1. WCO4 in F-43m, under 1.5 GPa pressure: PBEsol calculated band-gap energy 0.00 eV
2. Cs2WTlF6 in Fm-3m: LAK calculated band-gap energy 0.00 eV
3. beta-Mg3As2: HSEsol calculated band-gap energy 1.49 eV; vs experimental value: Mg3As2 (cubic, Ia-3): band gap = 2.6 eV
4. Ti3VO8 in P2/m: r²SCAN calculated band-gap energy 0.00 eV
5. WAg in Pmma: rev-vdW-DF2 calculated band-gap energy 0.00 eV
6. K4SrSe2I2 in P4/mmm: HSE06@PBE calculated band-gap energy 2.71 eV
7. Ga6AlSb7 in Imm2, under 6 GPa pressure: LDA calculated band-gap energy 0.64 eV
8. anatase-type SnO2: LDA calculated band-gap energy 1.43 eV; vs experimental value: SnO2 (rutile, P42/mnm): band gap = 3.7 eV
9. TaNbO5 in P21/m: AM05 calculated band-gap energy 2.12 eV
10. zinc-blende ZnS: HSE06 calculated band-gap energy 3.23 eV; vs experimental value: band gap = 3.7 eV (sphalerite, 0 K)
11. VS2 in P-3m1, +1.2% biaxial strain in the (0001) plane: PBE+D3(BJ) calculated band-gap energy 0.00 eV
12. Ge2SSe, nanosheet: PW91 calculated band-gap energy 1.38 eV
13. GeTaNbO6 in P4_2nm: HSE06@PBE calculated band-gap energy 2.05 eV
14. MnAl2Te4 in I-42m: PBE calculated band-gap energy 0.75 eV
15. Ta2CS in R-3m, -2.4% biaxial strain in the (10-10) plane: PBE calculated band-gap energy 0.00 eV
16. La3YAl4O12 in Im-3m: HSE06@PBE calculated band-gap energy 5.05 eV
17. BaSnTi2O6 in Amm2: GW (G0W0@PBE) calculated band-gap energy 3.34 eV
18. HfZrC2 in R-3m, +2.25% shear strain between [1-100] and [11-20]: PBEsol calculated band-gap energy 0.00 eV
19. GaAlO3 in R3c: MS2 calculated band-gap energy 4.19 eV; vs experimental value: GaAlO3 (alloy, R-3c): band gap = 6.45 eV (film, XPS energy-loss onset)
20. MgScSe2I in I-4m2, under 1.5 GPa pressure: GLLB-SC calculated band-gap energy 3.69 eV
21. high-temperature clinoenstatite (MgSiO3), uniaxial strain ∥ [010]: -1%: LDA calculated band-gap energy 4.56 eV; vs experimental value: unstrained MgSiO3 (enstatite, Pbca): band gap = 8.8 eV (300 K, normal-incidence specular reflectance)
22. Sr2CaTi3O9 in P4/mmm, under 6 GPa pressure: HSE06 calculated band-gap energy 3.40 eV
23. WMoSe2Te2 in P3m1, +2.25% biaxial strain in the (0001) plane: PBE calculated band-gap energy 0.56 eV
24. cubic GeTe: PBEsol calculated band-gap energy 0.19 eV; vs experimental value: GeTe (amorphous): optical gap = 0.5 eV (300 K, photon energy where absorption coefficient is 100 cm-1, optical absorption)
25. MgLiP in P-62m: PBEsol calculated band-gap energy 0.24 eV; vs experimental value: MgLiP (F-43m): band gap = 2.43 eV (optical)
26. LiCaGa in P-6m2: AM05 calculated band-gap energy 0.00 eV
27. Al2PAs in R3m, ε = +3% along [0001], all other strain components zero: HSE06@PBE calculated band-gap energy 2.03 eV
28. rock-salt NaH, -1.5% equibiaxial strain in (001): HSE06@PBE calculated band-gap energy 4.88 eV
29. MoSeS in P-3m1, -1.5% uniaxial strain along [11-20]: LDA calculated band-gap energy 0.68 eV; vs experimental value: MoSeS (P3m1): optical gap = 1.78 eV (film, 1 layer, 0 K, photoluminescence of the neutral exciton)
30. YMoSi in P4/nmm, lattice fixed to that of YMnSi: WC+SOC calculated band-gap energy 0.00 eV
31. Mo2S3Se in P2_1/m: GFN1-xTB (tight binding) (remark: doubtful: it relaxed to a cell whose proportions differ from the given one's by over 8%) calculated band-gap energy 1.04 eV; vs experimental value: Mo2S3Se (alloy, P63/mmc): optical gap = 1.79 eV (1 layer, photoluminescence)
32. Rb2TeO3 in C2/m, +1% equibiaxial strain in (010): HSE06@PBE calculated band-gap energy 4.85 eV